Formula, Symmetry, System, Theory, Remark, Result, expt.
Mg2NCl, R-3m, -, GLLB-SC, doubtful, hole effective mass (harmonic mean over directions) 0.984 m_e, -
wurtzite ZnO, P63mc, +1.2% biaxial strain in the (10-10) plane, HSE06, -, theoretical direct band gap 2.401 eV; hole effective mass (harmonic mean over directions) 0.756 m_e; strain-induced change in total energy 1.979 meV per atom; avg. in-plane stress (+ = tension) 2.402 GPa, "unstrained ZnO (wurtzite, P63mc): band gap 3.37 eV (bulk), hole mass 0.59 m_e"
V2AuAl, I4/mmm, -, rSCAN, -, formation energy per atom -0.29 eV atom⁻¹, -
PdInCl6, P-1, -, PBEsol, -, formation energy per atom -0.71 eV atom⁻¹, -
La4In5Te13, Pbam, -, M06-SX, -, theoretical Eg 0.00 eV, -
Ta3Rh5, Cmmm, ε_biax = -2.4% in the (010) plane, r²SCAN, doubtful, strain-induced change in total energy 22.90 meV per atom, -
MgAuF5, P-1, -, r²SCAN, -, B0 41 GPa, -
Zr3GeO8, I-42m, -0.8% uniaxial strain along [001], PBEsol, -, volume per atom 10.8 Å³/atom, unstrained Zr3GeO8 (I-42m): volume 10.91 Å³/atom (diffraction)